Computed values

compound & space group & functional & remark & result & observed \\
\hline
BiScO3 & R3c & r2SCAN & - & electron mass m* in the basal (ab) plane 0.71 m0; electron effective mass me* along the c direction 0.61 m0 & - \\
CaAu2Si & Cmcm & r2SCAN & - & g(EF) 0.28 per eV per atom & - \\
Au3Ga2Bi & Pmmn & r2SCAN & - & bare intraband plasma frequency ħω_p 5.39 eV; lowest of the three principal unscreened plasma energies 4.42 eV; first (lowest) plasmon energy 10.51 eV; plasmonic quality factor −ε1/ε2 at 633 nm 0.47; fraction of incident sunlight absorbed by an opaque specimen 28 %; fraction of daylight transmitted by a 10-nm-thick film 15 % & - \\
YbRhAl & Pnma & r2SCAN & - & CIELAB lightness L* 79; CIELAB a* -1; color parameter b* 1; C* 1 & - \\
Y8PtCu2 & C2/m & r2SCAN & - & saturation magnetic polarisation Js 0.025 T; P(EF) -4 % & - \\
Fe3Pd2Pt & Cmmm & r2SCAN & metallic, and in good metals electrons carry most of the heat & Pugh ratio (K/G) 2.42; compressional wave velocity 5.07 km/s; sound velocity vT (shear mode) 2.62 km/s; average acoustic velocity 2.93 km/s; Debye temperature 364 K; minimal lattice thermal conductivity (k_min) 1.0 W/mK & - \\
C7H9Cl2GaN & C2/m & r²SCAN + SOC & - & energy separation of the spin-split valence bands 0.00 meV; spin-splitting parameter α of the valence band 0.00 eV Å; conduction band spin-splitting energy 0.00 meV; spin-splitting coefficient α for conduction electrons 0.00 eV Å & - \\
KBaAsO4 & Pnma & r²SCAN + SOC & - & energy separation of the spin-split valence bands 0.00 meV; spin-splitting parameter α of the valence band 0.00 eV Å; conduction band spin-splitting energy 0.00 meV; spin-splitting coefficient α for conduction electrons 0.00 eV Å & - \\
Na3Y3(BO3)4 & P63mc & r2SCAN & - & 4d orbital population per Y atom (occupied states) 1.2; yttrium 4d band centre (filled states only, valence band top at zero) -3.40 eV; 2p orbital population per B atom (occupied states) 1.0; boron 2p band centre (filled states only, valence band top at zero) -4.43 eV; 2p orbital population per O atom (occupied states) 5.0; oxygen 2p band centre (filled states only, valence band top at zero) -2.78 eV & - \\
Nb2Pt3 & Immm & r2SCAN & - & average Bader charge of Nb 1.34 e; average Bader charge of Pt -0.89 e & - \\
Rb2Fe4O7 & P-31m & HSE06 & - & max abs(m) in Fe atomic spheres 4.04 μB & - \\
CuMg3O4 & Pm-3m & r2SCAN & - & elastic modulus c11 289 GPa; elastic modulus c12 119 GPa; elastic modulus c44 131 GPa & - \\
orthorhombic GdScO3 & - & r2SCAN & - & AFM–PM transition temperature TN 4.7 K; mean-field ordering temperature 6.5 K; ΘCW -5.9 K; spin-wave bandwidth 0.50 meV; fastest spin-wave speed 0.17 km/s & Néel temperature = 2.6 K (by magnetisation and heat capacity, on a single crystal), Curie-Weiss temperature = -6 K (approximate, Curie-Weiss fit 1.2-80 K, magnetic susceptibility) \\
La2Pd4In5 & Fmmm & r2SCAN & - & g(EF) 0.38 per eV per atom & - \\
Na3LiTeO5 & P-1 & r²SCAN + SOC & - & energy separation of the spin-split valence bands 0.00 meV; spin-splitting parameter α of the valence band 0.00 eV Å; conduction band spin-splitting energy 0.00 meV; spin-splitting coefficient α for conduction electrons 0.00 eV Å & - \\
Cs2TaNiS4 & Fddd & HSE06 & - & computed bandgap 2.58 eV & - \\